Simulation summary

Y2GeO5 (space group C2/c) by DFT-r2SCAN (remark: doubtful) -> hole mass (harmonic mean over directions) 2.214 m_e
Rh<sub>7</sub>Sn (space group Fm-3m, cubic) by GFN1-xTB (tight binding) (remark: without LO-TO splitting) -> highest zone-center phonon 246 cm-1
C<sub>5</sub>H<sub>6</sub>N<sub>2</sub>O<sub>5</sub> (space group P-1, triclinic) by r2SCAN0 -> calculated smallest direct gap 4.766 eV
V<sub>3</sub>PdN (space group Pm-3m, cubic) by DFT-HSE06 -> density of states within about 0.2 eV of the Fermi level 0.586 states/eV per atom, shear modulus (Hill average) 51.50 GPa, Young's modulus (Hill average) 144.9 GPa, elastic constant C11 297.7 GPa, elastic constant C12 241.3 GPa, elastic constant C44 76.97 GPa
SrHfS3 (space group Cmcm) by MACE-MPA-0 (machine-learned potential) (remark: without LO-TO splitting) -> highest zone-center phonon 418 cm-1
AlNbRu<sub>4</sub>Co<sub>2</sub> (space group Pmm2, orthorhombic) by SevenNet-0 (machine-learned potential) (remark: doubtful: it relaxed to a cell whose proportions differ from the given one's by over 8%) -> bulk modulus 215 GPa
BaMgAg<sub>2</sub>As<sub>2</sub>O<sub>8</sub> (space group P-3, trigonal), on the lattice of BaMgAg2V2O8 by DFT-PBEsol (remark: doubtful) -> hole mass (harmonic mean over directions) 1.875 m_e
LaPd<sub>5</sub> (space group F-43m, cubic) by DFT-PBEsol -> volume 17 Å³/atom [observed: LaPd5 (P6/mmm): volume = 17.97 Å³/atom (diffraction)]
BaMgAu (space group P4/nmm, tetragonal) by WC (remark: doubtful: it relaxed to a cell whose proportions differ from the given one's by over 8%) -> volume 29 Å³/atom
RhPd (space group I41/amd), +2% uniaxial strain along [001] by DFT-r2SCAN -> density of states within about 0.2 eV of the Fermi level 1.685 states/eV per atom, mean Fermi velocity 3.062 10⁵ m/s, energy relative to the unstrained cell 3.568 meV/atom, uniaxial stress, positive in tension 3.932 GPa
W<sub>4</sub>IrRhAl<sub>6</sub> (space group P-3m1, trigonal) by DFT-r2SCAN -> lattice constant a 5.064 Å, lattice constant c 7.752 Å, density 11.50 g/cm³, mean distance to the nearest neighbour 2.536 Å
Sc<sub>2</sub>S<sub>2</sub>Se (space group Immm, orthorhombic), +3% shear strain between [001] and [100] by DFT-PBEsol -> hole mass (harmonic mean over directions) 0.312 m_e, energy relative to the unstrained cell 2.840 meV/atom, shear stress 1.377 GPa
MgCd<sub>4</sub>O<sub>5</sub> (space group I4/m, tetragonal), +2% uniaxial strain along [100], other dimensions held by DFT-HSE06 (remark: doubtful: two programs disagree under PBEsol) -> energy relative to the unstrained cell 2.897 meV/atom
BeZnSn<sub>2</sub>As<sub>4</sub> (space group I-42m, tetragonal) by SCAN -> volume 24 Å³/atom
Mg<sub>3</sub>Al<sub>2</sub>P<sub>4</sub> (space group C2/c, monoclinic) by DFT-r2SCAN -> onset of strong absorption (10 per μm) 3.165 eV, reflectance at 589 nm 27.73 %, refractive index at 589 nm 3.224, extinction coefficient at 589 nm 0.001, refractive index at 193 nm 1.627, extinction coefficient at 193 nm 2.829
CrBiSe2 (space group R-3m), on the lattice of CrBiS2 by HISS -> magnetic moment 0.0 μB/atom